We ran r2SCAN+rVV10 on CsTi6SnBi3 intermetallic (C2/m, #12) (NSP calculation) and found that its mean atomic volume is 24 Å3/atom.

Experimentally, TaN (P-6m2) has a volume of 10.78 Å³/atom (diffraction). We ran r2SCAN meta-GGA on WC-type TaN (NSP calculation) and found that its mean atomic volume is 11 Å3/atom.

When CoIrGa2 intermetallic (Fm-3m, #225) (NSP calculation) is calculated with r2SCAN meta-GGA, the mean atomic volume is 13 Å3/atom.

We ran r2SCAN+rVV10 on Ti2PTe2 (R-3m, #166) and found that its mean atomic volume is 22 Å3/atom.

When YZr2N3 (yttrium zirconium nitride) (P4/nmm, #129) is calculated with r2SCAN meta-GGA, the mean atomic volume is 13 Å3/atom.

We ran r2SCAN meta-GGA on Na6WO8 (P31m, #157) and found that its mean atomic volume is 14 Å3/atom.

When Ga2CaSiO6 (P-1, #2) is calculated with r2SCAN meta-GGA, the mean atomic volume is 11 Å3/atom.

When W4O11 (P2/m) is calculated with r2SCAN meta-GGA, the mean atomic volume is 14 Å3/atom.

In experiments on LaGaO3 (Pnma), the volume is 11.78 Å³/atom (diffraction). When orthorhombic LaGaO3 (Pnma) is calculated with r2SCAN+rVV10, the mean atomic volume is 12 Å3/atom.

We ran r2SCAN meta-GGA on HoInO3 (holmium indium oxide) (Pnma, #62) and found that its mean atomic volume is 13 Å3/atom.

When Zr2O2SeS (P4/nmm, #129) is calculated with r2SCAN+rVV10, the mean atomic volume is 14 Å3/atom.

When Ga12O17 (gallium oxide) (P63/mmc, #194) is calculated with r2SCAN meta-GGA, the mean atomic volume is 12 Å3/atom.

We ran r2SCAN meta-GGA on Cu12Bi11GdCaSr11S36 (Pm, #6) and found that its mean atomic volume is 23 Å3/atom.

When CsSe3S3 (P1, #1) is calculated with r2SCAN+rVV10, the mean atomic volume is 31 Å3/atom.

When MgCuLiSiS4 (P21, #4) is calculated with r2SCAN meta-GGA, the mean atomic volume is 19 Å3/atom.

We ran r2SCAN0 on Sc5MgLu5SiO18 (Cm, #8) and found that its mean atomic volume is 12 Å3/atom.

As measured, GdGa2 (P6/mmm) has a volume of 21.30 Å³/atom (diffraction). When GdGa2 (P6/mmm) is calculated with r2SCAN meta-GGA, the mean atomic volume is 21 Å3/atom.

When Ho2(SeO3)3 (P63/m) is calculated with r2SCAN+rVV10, the mean atomic volume is 17 Å3/atom.

When BeSe (beryllium selenide) (R3m, #160) is calculated with HSE06+D3, the mean atomic volume is 16 Å3/atom.

When InGeI3 (Pnma, #62) is calculated with r2SCAN+rVV10, the mean atomic volume is 36 Å3/atom.

We ran r2SCAN meta-GGA on BaMg3Sb3 (P63/mmc) and found that its mean atomic volume is 33 Å3/atom.

We ran r2SCAN meta-GGA on TaZrSi2AsS (P4/nmm, #129) and found that its mean atomic volume is 17 Å3/atom.

We ran r2SCAN+rVV10 on Bi2CdS4 (bismuth cadmium sulfide) (Fd-3m, #227) and found that its mean atomic volume is 27 Å3/atom.

We ran HSE06 hybrid DFT on ZnS2 (zinc sulfide) (P-421m, #113) and found that its mean atomic volume is 24 Å3/atom.